SrCd2Sb2 (P-3m1): theory against experiment

Volume: calculated: HSE06+D3 28.79 Å³/atom; B3LYP 32.38 Å³/atom; DFT (PBE) 31.41 Å³/atom; PBE0 30.79 Å³/atom; DFT (LDA) 28.19 Å³/atom; PET-OMat-S (machine-learned potential) 31.52 Å³/atom; SCAN 30.06 Å³/atom; hybrid DFT (HSE06) 30.64 Å³/atom; BEEF-vdW 32.3 Å³/atom; rVV10 31.69 Å³/atom; r²SCAN+rVV10 30.21 Å³/atom; DFT (PBEsol) 29.68 Å³/atom; DFT (r2SCAN) 30.8 Å³/atom; MS2 30.09 Å³/atom | expt.: 30.04 Å³/atom (diffraction)
Lattice constant c: calculated: vdW-DF-cx 7.728 Å; DFT (PBE) 7.893 Å; BLYP 8.099 Å; DFT (PBEsol) 7.734 Å; hybrid DFT (HSE06) 7.857 Å; DFT (r2SCAN) 7.885 Å; RPBE 8.027 Å; HSEsol 7.761 Å; MS2 7.822 Å; PBE0 7.878 Å; r²SCAN+D3 7.805 Å; revPBE+D3 7.68 Å; rev-vdW-DF2 7.791 Å; BEEF-vdW 7.954 Å | expt.: 7.822 Å (diffraction)
Lattice constant a: calculated: DFT (LDA) 4.645 Å; hybrid DFT (HSE06) 4.745 Å; HSEsol 4.695 Å; RPBE 4.856 Å; revPBE 4.839 Å; DFT (r2SCAN) 4.751 Å; DFT (PBEsol) 4.706 Å; DFT (PBE) 4.794 Å; LAK 4.854 Å; PBE0 4.75 Å; rev-vdW-DF2 4.751 Å; vdW-DF2 4.946 Å; revPBE+D3 4.693 Å; B3LYP 4.826 Å | expt.: 4.709 Å (diffraction)
Lattice thermal conductivity at 300 K: calculated: r²SCAN+rVV10 2.6 W/(m K); Boltzmann equation in r²SCAN+rVV10 2.63 W/(m K) | expt.: 2 W/(m K) (thermal conductivity, polycrystal, 300 K, less the electrons' part)